Computed values

Calculations on WSiC₂ [P6₃mc] (-4.5% [0001] uniaxial strain) with PBE yield a cell length a of 3.145 Å, a lattice constant c of 10.78 Å, a theoretical density of 8.489 g/cm3, a nearest-neighbor distance averaged over all atoms of 1.925 Å, a minimum first-shell coordination distance d_min of Si of 1.885 Å and a maximum first-shell bond length around silicon of 1.901 Å.
Calculations on ZrTa₄C₅ [C2/m] (-2.4% (001) biaxial strain) with LDA yield a D(E) averaged from about 0.2 eV below to about 0.2 eV above EF of 0.290 states/eV per atom.
Calculations on a two-dimensional crystal of indium(II) telluride with HSE06@PBE yield a CBM depth below vacuum of 3.86 eV.
With PBE+D3(BJ), we obtain for GaAl₂PN₄ [Pmm2] (lattice parameters set to GaAl₂BN₄ values) a D(E) averaged from about 0.2 eV below to about 0.2 eV above EF of 0.217 states/eV per atom.
Calculations on Sr₂TiSnO₆ [P4/mbm] with rSCAN yield a calculated band gap Eg of 2.45 eV.
Calculations on ordered Sn₀.₄Ge₀.₃Si₀.₃ [R3m] with PBE yield a D(E) averaged from about 0.2 eV below to about 0.2 eV above EF of 0.101 states/eV per atom, an isotropic shear modulus μ (Hill approximation) of 31.27 GPa, a Hill-averaged Young's modulus of 77.68 GPa, an elastic modulus C11 of 94.27 GPa, an elastic modulus C12 of 29.18 GPa and an elastic modulus C13 of 26.03 GPa.
With SevenNet-l3i5 (machine-learned potential), we obtain for a two-dimensional crystal of Sb₂STe₂ (biaxial in-plane strain ε = +0.75%) a frequency of the lowest Γ-point optical mode (negative values denote imaginary frequencies) of 31.12 cm⁻¹.
Calculations on a two-dimensional crystal of Fe₂BiCl with vdW-DF-cx yield a D(E) averaged from about 0.2 eV below to about 0.2 eV above EF of 0.470 states/eV per atom, a DOS spin polarization near EF of 18.80 % and a largest on-site spin moment of 2.487 μ_B.
Calculations on Ag [Fm-3m] with PBE yield a D(E) averaged from about 0.2 eV below to about 0.2 eV above EF of 0.275 states/eV per atom and a mean carrier speed at the Fermi energy of 13.93 10⁵ m/s.
Calculations on Rb2VNbO6 [Fm-3m] with rSCAN (remark: doubtful) yield an electron band mass of 0.42 m_e.
In the lab, unstrained LiFeP (P4/nmm) shows a = 3.696 Å (single crystal). With r²SCAN, we obtain for LiFeP [P4/nmm] (-3% [001] uniaxial strain) a cell length a of 3.693 Å, a lattice constant c of 5.667 Å, a theoretical density of 4.029 g/cm3, a nearest-neighbor distance averaged over all atoms of 2.303 Å, a minimum first-shell coordination distance d_min of Li of 2.542 Å and a maximum first-shell bond length around lithium of 2.729 Å.
With LDA (VWN), we obtain for Hf [Fm-3m] (remark: doubtful: it includes the strain energy of another functional's geometry) an E − E_hcp of 69.38 meV atom⁻¹.
With CHGNet 0.3.0 (machine-learned potential), we obtain for CuBiOTe [P4/nmm] a V/N of 19.9 Å3/atom.
With r²SCAN, we obtain for PdPtS2 [P-3m1] a formation energy per atom of -0.17 eV/atom.
With r2SCAN+D3(BJ), we obtain for ordered In₀.₇₅Ga₀.₂₅Se₀.₇₅S₀.₂₅ [P3m1] (-1% (0001) biaxial strain) an out-of-plane strain ε⊥ for the (0001) orientation of 0.618 %.
With PBE, we obtain for LaAg₂ [Imma] a D(E) averaged from about 0.2 eV below to about 0.2 eV above EF of 0.805 states/eV per atom.
Calculations on Li₄In₂GaAs [R3̄m] (uniaxial strain ∥ [112̄0]: +1.6%, transverse dimensions constant) with SevenNet-0 (machine-learned potential) yield a strain energy of 0.523 meV atom⁻¹ and a uniaxial normal stress (compression negative) of 0.589 GPa.
With r²SCAN, we obtain for PSN [P4/mmm] a cell length a of 4.062 Å, a lattice constant c of 8.171 Å, a theoretical density of 7.982 g/cm3 and a nearest-neighbor distance averaged over all atoms of 2.145 Å.
With PBE0@PBE, we obtain for Mg₃B₂O₆ [Pnnm] a calculated band gap Eg of 8.05 eV.
Experimentally, Fe5Si3 (P63/mcm) has a saturation moment per atom of 0.606 μB (D8_8 (Mn5Si3 type), 0 K). With r²SCAN, we obtain for Fe₅Si₃ [P6₃/mcm] a net magnetic moment μ of 1.10 μB per atom.
With r²SCAN, we obtain for W₄MnFeB₄ [P4/m] a net magnetic moment μ of 0.45 μB per atom.
With PET-OMat-S (machine-learned potential), we obtain for ordered InAs₀.₅Sb₀.₅ [P4̄m2] a K0 of 44 GPa.
With PBEsol, we obtain for ordered Sc₀.₅In₀.₅N [C2/m] (+1% (001) biaxial strain) a maximum first-shell bond length around indium of 2.343 Å and an out-of-plane strain ε⊥ for the (001) orientation of -0.819 %.
With PBE, we obtain for Co₃Ni₂Si₁₀ [C2/m] a cell length a of 12.61 Å, a unit cell dimension b of 3.801 Å, a lattice constant c of 9.307 Å, a theoretical density of 4.917 g/cm3, a nearest-neighbor distance averaged over all atoms of 2.308 Å and a lattice angle β of the conventional cell of 119.5 °.
When SiSe2 (Ibam) is measured, the volume is 28.25 Å³/atom (diffraction). Calculations on silicon(IV) selenide [P3̄m1] with PBE+D3(BJ) yield a V/N of 20.9 Å3/atom.
With SevenNet-0 (machine-learned potential), we obtain for ordered GaAs₀.₅Sb₀.₅ [R3m] a V/N of 26.8 Å3/atom.
With PBEsol, we obtain for aluminium orthophosphate [I4̄] (uniaxial strain ∥ [110]: +2.4%, transverse dimensions constant) a direction-averaged hole mass mh (harmonic mean) of 3.323 m_e, a strain energy of 0.631 meV atom⁻¹ and a uniaxial normal stress (compression negative) of 0.945 GPa.
With PBEsol, we obtain for WReO₆ [P4/mmm] a DOS at EF of 0.165 states/eV per atom.
With PBE, we obtain for RuCo₅ [P3̄m1] ((0001) biaxial strain, ε∥ = -3.6%, ε⊥ = 0) a D(E) averaged from about 0.4 eV below to about 0.4 eV above EF of 1.021 states/eV per atom, a DOS spin polarization near EF of -32.90 %, a largest on-site spin moment of 1.586 μ_B and a mean biaxial stress (tension positive) of -23.15 GPa.
With GFN1-xTB (tight binding), we obtain for SnSi₂Ge₃ [I4̄m2] (shear strain of +1.2% between the [100] and [001] directions) a strain energy of 0.393 meV atom⁻¹ and a stress in shear of 0.438 GPa.
Calculations on ordered Hg₀.₂₅Zn₀.₇₅S [Cm] with LDA (remark: doubtful: it includes the strain energy of another functional's geometry) yield a formation energy per atom of -0.70 eV/atom.
With PBEsol, we obtain for ordered Mg₀.₂₅Cd₀.₅Zn₀.₂₅S [P3m1] (ordered P3m1 structure with 30% unlike-atom pairs) a V/N of 22.7 Å3/atom.